First-principles data

PBEsol run on Rh2Tc in Cmcm finished: net magnetization = 0.00 μB/atom
r2SCAN+rVV10 run on alumotantite (TaAlO4) finished: net magnetization = 0.00 μB/atom
r2SCAN+rVV10 run on ZnRhSb in F-43m finished: net magnetization = 0.00 μB/atom
r2SCAN+D4 run on TiH2Se3 in P21 finished: net magnetization = 0.00 μB/atom
r2SCAN run on 1T-NbSe2 finished: net magnetization = 0.00 μB/atom
PBE run on ZnCu3Mg2 in R-3m finished: net magnetization = 0.00 μB/atom
r2SCAN run on KGaS2 in R-3m finished: net magnetization = 0.00 μB/atom
r2SCAN run on AlLiRb2F6 in R-3m finished: net magnetization = 0.00 μB/atom
r2SCAN+rVV10 run on Tc in P-3m1 finished: net magnetization = 0.00 μB/atom
r2SCAN+rVV10 run on SnPbI4 in Pmm2 finished: net magnetization = 0.00 μB/atom
r2SCAN+rVV10 run on Lu6SbTe5 in P-3m1 finished: net magnetization = 0.00 μB/atom
r2SCAN run on SnPbAu in R3m finished: net magnetization = 0.00 μB/atom
r2SCAN run on Mo5Si6 in I4/mmm finished: net magnetization = 0.00 μB/atom
r2SCAN run on AuHf2C in P63/mmc finished: net magnetization = 0.00 μB/atom
r2SCAN+rVV10 run on LiMgPdSn-type CoFeMnSi finished: net magnetization = 1.00 μB/atom [experimental value: saturation moment per atom = 0.925 μB (quaternary Heusler, Y-type (LiMgPdSn))]
r2SCAN run on IrThTe in Imm2 finished: net magnetization = 0.00 μB/atom